Li2Zn4PtNi (R-3m, rhombohedral) by DFT-PBE → volume 13.5 A^3/atom
ZnCl2, nanosheet, biaxial in-plane strain ε = +1% by r2SCAN+D3(BJ) → theoretical direct gap Eg,dir 5.367 eV
Sc3AlN4 (P4/mmm) by DFT-PBE → volumetric mass density 4.151 g/cm³, average distance from each atom to its closest neighbor 2.133 Å, lattice parameter a 3.147 Å, cell length c 8.803 Å, mean distance d_avg of the 6 nearest atoms from the Al site 2.178 Å
rutile TiO2 (P42/mnm, tetragonal), +2.4% (100) biaxial strain, out-of-plane dimension fixed by GFN1-xTB (tight binding) → strain energy 11.46 meV per atom, avg. in-plane stress (+ = tension) 7.870 GPa
SnPtTe4 (P2/m) by rev-vdW-DF2 → volume 29.1 A^3/atom
CrCl3, nanosheet by DFT (LDA) → conduction band minimum below the vacuum level 4.98 eV
MgCdS2 (P3m1) by DFT (LDA) (remark: without LO-TO splitting) → maximum zone-center phonon frequency (no LO-TO splitting) 342 1/cm
gamma-WO3, ε_biax = +1.6% in the (001) plane by PET-OMat-S (machine-learned potential) (remark: doubtful) → volume 14.7 A^3/atom [measured: unstrained WO3 (P21/c): volume = 13.22 Å³/atom (diffraction)]
Hf2S3O (P21, monoclinic), ε_biax = -2.4% in the (100) plane by DFT-PBE → volume 18.7 A^3/atom
Mn2ZrTiO6 (R3) by MACE-MPA-0 (machine-learned potential) → GH 48.95 GPa, Hill Young's modulus EH 132.4 GPa, elastic stiffness constant C11 254.8 GPa, elastic stiffness constant C12 139.2 GPa, elastic stiffness constant C13 96.94 GPa, elastic stiffness constant C33 196.8 GPa
V3Sb2 (R-3m), +2% biaxial strain in the (0001) plane, other dimensions held by DFT (r2SCAN) → average distance from each atom to its closest neighbor 2.663 Å, shortest V nearest-neighbour distance 2.585 Å, distance from V to its farthest first-shell neighbor 3.016 Å
PbC11 (P-6m2, hexagonal) by GFN1-xTB (tight binding) → volume 12.1 A^3/atom
1T-SnSe2 (P-3m1), +1% biaxial strain in the (0001) plane by HSE06+D3(BJ) → theoretical direct gap Eg,dir 1.288 eV [measured: unstrained SnSe2 (CdI2 type (C6), P-3m1): smallest direct gap = 1.62 eV (direct transition, optical absorption)]
Ta2S5 (Pmm2, orthorhombic) by RPBE (remark: doubtful: it includes the strain energy of another functional's geometry) → E_f -0.52 eV/atom
EuAl2B2O7 (R-3c, rhombohedral) by PBE+U → E_f -3.25 eV/atom
MoAl2 (Cmmm, orthorhombic) by LAK → DOS within ~0.2 eV of EF 0.684 states/eV per atom